Simulation summary

chalcopyrite CuGaTe2 by r²SCAN → volume 27.3 A^3/atom
Rb2Zn5As4 (Cmcm) by r2SCANh → volume 22.0 A^3/atom [measured: volume = 22.12 Å³/atom (173 K, diffraction)]
Sr3P4 (Fdd2) by r2SCAN+rVV10 → volume 25.7 A^3/atom [measured: volume = 25.90 Å³/atom (diffraction)]
La5Ga2Sb2 (Cmce) by r²SCAN → volume 31.9 A^3/atom
Ni5Be4Zn (P4/mmm) by r²SCAN → volume 9.2 A^3/atom
W3Al2Si4 (C2) by r²SCAN → volume 13.9 A^3/atom
FeGa2O4 (Imma) by r2SCAN+U → volume 10.4 A^3/atom
CaBi6O4(PO4)4 (P-1) by r2SCAN+rVV10 → volume 13.2 A^3/atom [measured: volume = 13.41 Å³/atom (293 K, diffraction)]
SrCO2 (Imm2) by r²SCAN → volume 15.7 A^3/atom
Y2Fe2Si2B (Cm) by r²SCAN → volume 16.9 A^3/atom
scheelite LuVO4 by r²SCAN → volume 11.4 A^3/atom [measured: LuVO4 (I41/amd): volume = 12.80 Å³/atom (298 K, diffraction)]
AgAlP2S6 (Fdd2) by r2SCAN+rVV10 → volume 21.6 A^3/atom